- MnKTe2 (I-4m2): r2SCAN net moment 1.0 μB per atom
- BaRuSi (P4/nmm): r2SCAN net moment 0.0 μB per atom
- rubidium tetracyanoplatinate (Imma): r2SCAN net moment 0.0 μB per atom
- ZrPb2S4 (Pbam): r2SCAN+rVV10 net moment 0.0 μB per atom
- Zn2GeS4 (I-4): HSE06 net moment 0.0 μB per atom
- Mn2Cd3Te5 (I-4m2): r2SCAN net moment 0.0 μB per atom
- orthorhombic strontium zirconate (Pnma): r2SCAN+rVV10 net moment 0.0 μB per atom
- NiSr2Si (R3m): r2SCAN (remark: the magnetic order is undecided) net moment 0.0 μB per atom
- KSrVO4 (Pnma): r2SCAN net moment 0.0 μB per atom
- Pt7CdSi2 (I4/mmm): r2SCAN net moment 0.0 μB per atom
- magnesium chromate (Cmcm): HSE06 net moment 0.0 μB per atom
- Ga2Hf3 (P4/mbm): PBEsol net moment 0.0 μB per atom
- MoInO4 (Cmmm): r2SCAN (remark: the magnetic order is undecided) net moment 0.2 μB per atom
- InLaS3 (Pnma): r2SCAN net moment 0.0 μB per atom
- Be2Nd2SiO7 (P-42_1m): r2SCAN+rVV10 (remark: 4f moments left out) net moment 0.0 μB per atom [experiment: saturation moment per atom = 0.2033 μB (2 K, field-saturated magnetisation at 12 T)]
- AlY3O (Pm-3m): r2SCAN+U net moment 0.0 μB per atom
- Cu2CaS2 (P-3m1): r2SCAN+rVV10 net moment 0.0 μB per atom
- AlAuLa (Pnma): r2SCAN net moment 0.0 μB per atom
- FeNa6O4 (Cmc2_1): r2SCAN+U (remark: the magnetic order is undecided) net moment 0.4 μB per atom
- CdMg2Te3 (Cc): r2SCAN net moment 0.0 μB per atom
- CuYS2 (P6_3/mmc): r2SCAN net moment 0.0 μB per atom
- Mo2Rb3Br9 (P6_3/mmc): r2SCAN+U+rVV10 net moment 0.0 μB per atom
- Pt4Ho3 (R-3): r2SCAN (remark: 4f moments left out) net moment 0.0 μB per atom
- SnLa2O (Cmcm): r2SCAN net moment 0.0 μB per atom